Calculated properties

Q: What does DFT (LDA) give for trigonal S1 Se1 Sn1 [P3̄m1] (at 2 GPa)?
A: The V/N is 22 Å³/atom.

Q: What does PET-OMat-S (machine-learned potential) give for monoclinic Al6 Ta1 Ti1 [C2/m] (-1% biaxial strain in the (001) plane)?
A: The V/N is 16 Å³/atom.

Q: What does DFT-PBE give for cubic Ag3 Zn1 [Pm3̄m]?
A: The V/N is 17 Å³/atom.

Task: estimate the DFT-PBE result for trigonal Ga1 N4 Y3 [P3m1].
Answer: V/N 17 Å³/atom

Task: estimate the PBE+D3 result for rhombohedral N2 Sn1 Zn1 [R3m].
Answer: V/N 14 Å³/atom

Q: What does PET-OMat-S (machine-learned potential) give for Nb4AlC3 [P63/mmc] (-0.75% uniaxial strain along [1-100])?
A: The V/N is 13 Å³/atom.

Task: estimate the GFN1-xTB (tight binding) result for tetragonal B1 Ga1 In6 N8 [P4̄2m].
Answer: V/N 15 Å³/atom

Q: What does DFT-PBEsol give for tetragonal C2 Ge3 Si5 [I4̄m2] (+1% biaxial strain in the (001) plane)?
A: The V/N is 16 Å³/atom.

Measurements on GeS (Pnma) find a volume of 20.48 Å³/atom (diffraction).
Q: What does DFT (LDA) give for rock salt GeS [Fm3̄m]?
A: The V/N is 18 Å³/atom.

Task: estimate the MACE-MPA-0 (machine-learned potential) result for orthorhombic Al4 Co1 Ir1 [Cmmm] (-1.5% uniaxial strain along [100]).
Answer: V/N 16 Å³/atom

Task: estimate the DFT (LDA) result for trigonal Hf1 S4 Sn1 [P3̄m1] (+2.4% biaxial strain in the (0001) plane).
Answer: V/N 22 Å³/atom

Q: What does MACE-MPA-0 (machine-learned potential) give for Li2PdH4 [I4/mmm] (-1.5% biaxial strain in the (001) plane)?
A: The V/N is 10 Å³/atom.

Task: estimate the MACE-MPA-0 (machine-learned potential) result for orthorhombic Ba1 Ca2 P2 [Cmc2₁].
Answer: V/N 29 Å³/atom

In the lab, ScS (Fm-3m) shows a volume of 17.23 Å³/atom (diffraction).
Q: What does DFT-PBE give for B1 ScS?
A: The V/N is 18 Å³/atom.

Q: What does DFT-PBE give for BaPbTiSnO6 [P42/mmc] (-2.4% uniaxial strain along [001])?
A: The V/N is 13 Å³/atom.

Measurements on Ti3Pt (Pm-3n) find a volume of 15.91 Å³/atom (diffraction).
Q: What does EAM (force field) give for A15 Ti₃Pt?
A: The V/N is 17 Å³/atom.

Task: estimate the PET-OMat-S (machine-learned potential) result for tetragonal H4 Hf1 V2 [I4₁/a] (-1% biaxial strain in the (001) plane).
Answer: V/N 8 Å³/atom

Q: What does DFT-PBE give for FeRhSi [Pnma]?
A: The V/N is 13 Å³/atom.

In experiments on unstrained SiC (P3m1), the volume is 10.35 Å³/atom (diffraction).
Task: estimate the DFT-PBE result for 14H-SiC [P3m1] (+2% biaxial strain in the (0001) plane).
Answer: V/N 11 Å³/atom

Task: estimate the SevenNet-l3i5 (machine-learned potential) result for Ta2NbPN2 [Pm].
Answer: V/N 13 Å³/atom

Task: estimate the SevenNet-l3i5 (machine-learned potential) result for tetragonal Ca1 Cl2 Na4 Te2 [I4/mmm].
Answer: V/N 28 Å³/atom

Task: estimate the DFT-PBEsol result for tetragonal Ag1 Cs1 I6 Pb2 [P4/mmm].
Answer: V/N 47 Å³/atom

Experimentally, KPb2 (P63/mmc) has a volume of 34.44 Å³/atom (diffraction).
Q: What does TPSS give for KPb2 [Fd-3m]?
A: The V/N is 36 Å³/atom.

Task: estimate the DFT (LDA) result for monoclinic Mg1 S1 Se3 Zn3 [Pm] (-1% biaxial strain in the (001) plane).
Answer: V/N 22 Å³/atom